First-principles data

At the r2SCAN+rVV10, quasi-harmonic to first order level, cesium hexachlororhenate (space group Fm-3m) shows a r²SCAN orientation-averaged coefficient of linear thermal expansion at 300 K of 40.2 10⁻⁶/K and an average Grüneisen parameter at 300 K (r2SCAN) of 1.39.

At the r2SCAN, quasi-harmonic to first order level, NbLi2O2F (space group P6_3/mmc) shows a r²SCAN orientation-averaged coefficient of linear thermal expansion at 300 K of 16.1 10⁻⁶/K, an average Grüneisen parameter at 300 K (r2SCAN) of 1.70, an axial thermal expansivity along a at T = 300 K from r²SCAN of 11.5 10⁻⁶/K, an axial thermal expansivity along b at T = 300 K from r²SCAN of 11.5 10⁻⁶/K and a c-axis CTE at 300 K (r2SCAN) of 25.4 10⁻⁶/K.

According to r2SCAN, quasi-harmonic to first order, lithium metaborate (space group Pna2_1) has a r²SCAN orientation-averaged coefficient of linear thermal expansion at 300 K of 6.9 10⁻⁶/K, a linear thermal expansivity α averaged from 300 K to 1000 K using the r2SCAN meta-GGA of 10.4 10⁻⁶/K, an average Grüneisen parameter at 300 K (r2SCAN) of 1.08 and an isochoric temperature derivative of pressure at 300 K from r2SCAN of 3.33 MPa/K.

At the r2SCAN+rVV10, quasi-harmonic to first order level, bismuth triborate (space group C2) shows a r²SCAN orientation-averaged coefficient of linear thermal expansion at 300 K of 13.1 10⁻⁶/K, a linear thermal expansivity α averaged from 300 K to 1000 K using the r2SCAN meta-GGA of 14.3 10⁻⁶/K, an average Grüneisen parameter at 300 K (r2SCAN) of 0.53 and an isochoric temperature derivative of pressure at 300 K from r2SCAN of 1.15 MPa/K. When it is measured, the linear thermal expansion coefficient is 50.4 10⁻⁶/K (along b, 298.15 to 572.65 K, principal coefficient α2).